{"formula": "hexagonal KInO₂", "sg": "P6₃/mmc", "case": "-1% biaxial strain in the (11-20) plane", "xc": "LDA", "E_strain [meV per atom]": 1.798, "average in-plane stress (tensile positive) [GPa]": -2.094}
{"formula": "trigonal NaLiZrF₆", "sg": "P312", "xc": "HSE06", "calculated direct band gap [eV]": 9.382, "isotropic shear modulus μ (Hill approximation) [GPa]": 16.41, "Hill-averaged Young's modulus [GPa]": 41.83, "c11 [GPa]": 63.97, "c12 [GPa]": 27.92, "c13 [GPa]": 17.35}
{"formula": "zinc-blende InN", "case": "+1.2% biaxial strain in the (001) plane", "measured": "unstrained InN (P63mc): volume = 15.39 Å³/atom (diffraction)", "xc": "PET-OMAD-S+D3(BJ) (machine-learned potential)", "cell volume per atom [A^3/atom]": 15.3}
{"formula": "tetragonal Nb₄Rh₄Ga₂BiSb", "sg": "I-4", "xc": "PET-MAD-S 1.6 (machine-learned potential)", "remark": "without LO-TO splitting", "top zone-centre optical mode [1/cm]": 245}
{"formula": "orthorhombic CuAsS₂", "sg": "Pnma", "xc": "GGA-PBEsol", "softest optical mode frequency at q = 0 (negative if unstable) [1/cm]": 38.75}
{"formula": "tetragonal Sb₂O₂Se", "sg": "I4/mmm", "xc": "GGA-PBEsol", "c44 [GPa]": 2.75, "ν_H": 0.392}
{"formula": "Mg2Hg3SeTe4", "sg": "R3m", "case": "on the lattice of Mg2Hg3STe4", "xc": "r²SCAN", "mean nearest-neighbor separation [Å]": 2.748, "mean Se-site bond distance (CN = 4) [Å]": 2.711}
{"formula": "HfLiNi", "sg": "I4mm", "xc": "PET-OMat-S (machine-learned potential)", "remark": "without LO-TO splitting", "top zone-centre optical mode [1/cm]": 499}
{"formula": "cubic LiTiPtAl", "sg": "F-43m", "xc": "RPA@r²SCAN", "heat of formation [eV/atom]": -0.87}
{"formula": "tetragonal CaTl₂SiSe₄", "sg": "I-42m", "xc": "GGA-PBEsol", "remark": "doubtful", "ε(0)": 24.2}
{"formula": "RbScF2BrCl", "sg": "I4/mmm", "xc": "r²SCAN", "cell volume per atom [A^3/atom]": 24.3}
{"formula": "Co2Si2Ge", "sg": "P-3m1", "xc": "TM", "cell volume per atom [A^3/atom]": 12.2}
{"formula": "rhombohedral SrBi₂Sc₂O₇", "sg": "R32", "xc": "r²SCAN", "cell volume per atom [A^3/atom]": 18.7}
{"formula": "hexagonal MgCN₂", "sg": "P6₃/mmc", "xc": "r²SCAN", "remark": "without LO-TO splitting", "top zone-centre optical mode [1/cm]": 2316}
{"formula": "trigonal Y₂CN₂O₂", "sg": "P-3m1", "xc": "GGA-PBEsol", "softest optical mode frequency at q = 0 (negative if unstable) [1/cm]": 120.4, "direction-averaged lattice contribution to the thermal conductivity at 300 K [W m-1 K-1]": 9.225, "in-plane (⊥ c) lattice thermal conductivity at 300 K [W m-1 K-1]": 10.65, "κ_L,c(300 K) [W m-1 K-1]": 6.364, "orientation-averaged phonon thermal conductivity at 300 K for isotopically pure material [W m-1 K-1]": 9.228}
{"formula": "Ti3Se2Te4", "sg": "P-3m1", "xc": "HSE03", "N(E) within ~0.2 eV of E_F [states/eV per atom]": 0.330}